{"formula": "(100) Sn2BaO5 surface", "sg": "No. 55", "xc": "r2SCAN meta-GGA", "E_surf [J m⁻²]": 0.89}
{"formula": "SnAlV4", "sg": "No. 65", "xc": "DFT-LDA", "magnetic moment per atom [μB/atom]": 0.00}
{"formula": "2H-tin disulfide", "sg": "No. 164", "experiment": "band gap = 2.2 eV (CdI2 type, berndtite)", "xc": "HSE06+D3", "computed energy gap [eV]": 2.19}
{"formula": "Sn2In2Sr", "sg": "No. 164", "xc": "r2SCAN+rVV10", "magnetic moment per atom [μB/atom]": 0.00}
{"formula": "chalcopyrite cadmium silicon arsenide", "xc": "r2SCAN, of the electrons alone, at long wavelengths", "optical birefringence": 0.018, "refractive index n": 3.373}
{"formula": "olivine LFP", "experiment": "saturation moment per atom = 0.6286 μB (orthorhombic olivine, single crystal, in a saturating field, 5 K, pulsed-field magnetization)", "xc": "r2SCAN+U", "magnetic moment per atom [μB/atom]": 0.00}
{"formula": "In2AgAsTe2", "sg": "No. 119", "xc": "r2SCAN with independent particles and HSE06's gap, at long wavelengths", "Δn(ω→0) in the IPA": 0.048, "static refractive index in the independent-particle approximation": 3.15}
{"formula": "In3VO7", "sg": "Cmcm", "xc": "r2SCAN meta-GGA", "magnetic moment per atom [μB/atom]": 0.00}
{"formula": "WTi", "sg": "No. 221", "xc": "r2SCAN meta-GGA", "crystal density [g/cm^3]": 12.15, "cohesive energy of the solid [eV per atom]": 6.19, "N(E_F) [per eV per atom]": 1.71}
{"formula": "PtPd4Mg", "sg": "No. 65", "xc": "r2SCAN meta-GGA", "magnetic moment per atom [μB/atom]": 0.00}
{"formula": "(10-10) InVNbC surface", "sg": "No. 186", "xc": "r2SCAN meta-GGA", "E_surf [J m⁻²]": 1.82}
{"formula": "GaIrFe2", "sg": "No. 216", "xc": "r2SCAN meta-GGA", "computed energy gap [eV]": 0.00}
{"formula": "TlScS2", "sg": "P63/mmc", "xc": "r2SCAN meta-GGA", "r2SCAN phonon thermal conductivity in the a direction at room temperature from Boltzmann transport theory [W/(m K)]": 2.91, "b-axis lattice thermal conductivity at room temperature from the Boltzmann transport equation with r2SCAN [W/(m K)]": 2.91, "c-axis κ_lat at room temperature from first-principles Boltzmann transport (r²SCAN) [W/(m K)]": 1.09, "phonon mean free path at which the normalized cumulative κ_L reaches 0.5 (BTE with r2SCAN, T = 300 K) [nm]": 5.2, "isotope-pure κ_ph at room temperature, averaged over directions (BTE, r2SCAN) [W/(m K)]": 2.31, "fractional four-phonon contribution to the inverse lifetime of heat-carrying phonons at room temperature from Boltzmann transport theory at the r2SCAN level [%]": 23.6}
{"formula": "HgMg3Te4", "sg": "No. 215", "xc": "AMSET without the carriers' screening of phonons (r2SCAN's bands fitted to HSE06's, with spin-orbit coupling)", "relative contribution of polar optical phonons to electron scattering in the pure crystal at 600 K [%]": 98, "n-type power factor anisotropy at 600 K (AMSET, best-axis peak over worst-axis value at the same doping)": 1.0, "AMSET-calculated best-axis power factor (PF) at 600 K, maximized over electron concentration [μW/(cm K²)]": 5.6, "electrical conductivity at an electron concentration of 10¹⁹ cm⁻³ and 600 K (AMSET) [S/cm]": 92, "electron drift mobility μ computed using AMSET at a carrier density of 10¹⁹ cm⁻³ and 600 K [cm²/(V s)]": 57}
{"formula": "TmCa2SbO6", "sg": "No. 148", "xc": "HSE06 hybrid DFT", "remark": "4f levels left out", "computed energy gap [eV]": 5.80}
{"formula": "BeCu2SiS4", "sg": "No. 121", "xc": "HSE06 hybrid DFT", "computed energy gap [eV]": 2.71}